Simulation summary

* monoclinic HfTiNi2 in #11, (010) facet, slab thickness = 5.9 Å: DFT-PBEsol electronic density of states near the Fermi level (within about 0.2 eV) 1.191 states/eV per atom
* CsSbF4 in C2, (100) surface, 7.5 Å film: DFT-HSE06 mean distance to the closest neighbouring atom 2.143 Å, separation of the film's two opposite outermost atomic planes 6.198 Å, shortest interatomic distance 1.929 Å
* W2Ir3Zn in P4/mmm, Cd substituting for Zn, 1 in 4: DFT-r2SCAN substitution energy 1.08 eV
* orthorhombic PtBr2I2 in #65, Se_I defect, 1 of 10 replaced: HLE17 total spin moment ms of the cell 0.997 μ_B, highest spin magnetic moment among all atomic sites 0.635 μ_B
* tetragonal NpCl4 in #141: DFT-r2SCAN mean atomic volume 26.7 Å^3/atom [experiment: volume 25.38 Å³/atom (diffraction)]
* tetragonal HfWO4 in #109: PET-OMAD-S (machine-learned potential) mean atomic volume 11.8 Å^3/atom
* trigonal CsYCdBr6 in #149, (11-20) facet, slab thickness = 10.7 Å: DFT-r2SCAN E_vac − E_VBM 7.04 eV
* monoclinic Sr2HfTiO6 in #12, Sn_Ti defect, 1 of 4 replaced: r2SCAN+rVV10 substitution energy 4.68 eV
* Nb2Cr3Si in P63/mmc, As substituting for Si, 1 in 6: DFT-HSE06 electronic density of states near the Fermi level (within about 0.4 eV) 0.337 states/eV per atom
* tetragonal Ba3LaAg4 in #123, (110) facet, slab thickness = 8.3 Å: HISS E_vac − EF 2.53 eV
* cubic B4As3P in #215: DFT-r2SCAN hole conductivity effective mass (directional harmonic mean) 0.237 m0, optical transition energy (median) 6.079 eV, alloy formation enthalpy from the F-43m parent compounds BP and BAs 11.50 meV per atom
* W2SeTe3 in Pm, sheet, 4 layers: r2SCAN-L electronic density of states near the Fermi level (within about 0.2 eV) 0.182 states/eV per atom
* VCr3Pt12 in Im-3m: DFT-PBEsol formation enthalpy -0.31 eV/atom
* triclinic MgCd7S4Se4 in #1, Zn_Cd defect (site 2 of 7), 1 of 14 replaced: DFT-HSE06 calculated widest DOS gap near the Fermi level EF 2.056 eV, calculated HOMO-LUMO energy gap ΔEHL 2.056 eV
* monoclinic Hf2NiSi2 in #12, (010) facet, slab thickness = 7.7 Å: HSEsol (remark: doubtful: it includes the strain energy of another functional's geometry) surface energy per unit area 2.75 J/m2
* tetragonal Sc2As in #129: DFT-r2SCAN electronic density of states near the Fermi level (within about 0.4 eV) 0.710 states/eV per atom
* SrZnAsF, (100) film, about 8 Å thick, with Sb for the outermost As: HSEsol E_vac − E_CBM 2.55 eV
* W3MoSe2Te6 in P3m1, neutral He interstitial, 36-atom cell: r2SCAN+rVV10 maximum atomic displacement in the host lattice 0.251 Å
* hexagonal Sc3NiAl5 in #189, (10-10) facet, slab thickness = 11.6 Å: DFT-PBEsol surface energy per unit area 1.63 J/m2
* hexagonal Y6MoSb2 in #189, (10-10) facet, slab thickness = 21.0 Å: BEEF-vdW (remark: doubtful: it includes the strain energy of another functional's geometry) surface energy per unit area 0.89 J/m2
* CdI2-type HfSe2, Ru_Hf defect, 25% Ru doping: DFT (LDA) (remark: doubtful) total spin moment ms of the cell 0.499 μ_B, highest spin magnetic moment among all atomic sites 0.305 μ_B
* tetragonal Ta4CoP in #124, neutral Va_Co defect, 24-site supercell: DFT-r2SCAN electronic density of states near the Fermi level (within about 0.4 eV) 0.735 states/eV per atom
* monoclinic Ga3Al4BN8 in #8, neutral Va_Al defect (site 2 of 3), 32-site supercell: DFT-r2SCAN average outward breathing displacement of the defect's nearest neighbours 0.168 Å
* InGaSe3 in P21/m, sheet, 1 layer: rVV10 me* 0.22 m0